{"formula": "W0.95Pt0.05Se2", "sg": "P63/mmc", "case": "disordered solid solution", "xc": "r²SCAN+rVV10", "V/N [Å^3/atom]": 20.9}
{"formula": "hexagonal cadmium(II) selenide", "xc": "r²SCAN+rVV10", "V/N [Å^3/atom]": 28.4, "expt.": "volume = 28.05 Å³/atom (diffraction)"}
{"formula": "TlBr3", "sg": "C2/m", "xc": "r²SCAN+rVV10", "V/N [Å^3/atom]": 32.2}
{"formula": "indium aluminum phosphide In3AlP4", "sg": "P-43m", "xc": "r2SCAN", "V/N [Å^3/atom]": 24.3}
{"formula": "Fr2ZrW3O12", "sg": "C2", "xc": "r²SCAN+U", "V/N [Å^3/atom]": 16.1}
{"formula": "LaBiOSe2", "sg": "P4/nmm", "xc": "r²SCAN+rVV10", "V/N [Å^3/atom]": 24.9}
{"formula": "Ga0.933Au0.067Sb", "sg": "F-43m", "case": "random alloy", "xc": "r²SCAN+rVV10", "remark": "Its Au was calculated without spin, though such an ion may have a moment. In our three tests the state with spin was the lower, so these values may be a wrong state's", "V/N [Å^3/atom]": 28.4}
{"formula": "Ca6SnO8", "sg": "Fm-3m", "xc": "r2SCAN", "V/N [Å^3/atom]": 14.4}
{"formula": "Cu(ClO4)2·8H2O", "sg": "P21/c", "xc": "r²SCAN+rVV10", "V/N [Å^3/atom]": 9.4, "expt.": "volume = 9.87 Å³/atom (273 K, diffraction)"}
{"formula": "CuGaS1.25Se0.75", "sg": "I-42d", "case": "random alloy", "xc": "r2SCAN", "V/N [Å^3/atom]": 19.7}
{"formula": "Ti3Si0.25As0.75", "sg": "P42/n", "case": "random alloy", "xc": "r2SCAN", "V/N [Å^3/atom]": 16.4}
{"formula": "N-diniobium pentoxide", "sg": "C2/m", "xc": "r2SCAN", "V/N [Å^3/atom]": 14.1, "expt.": "Nb2O5 (C2/c): volume = 11.91 Å³/atom (diffraction)"}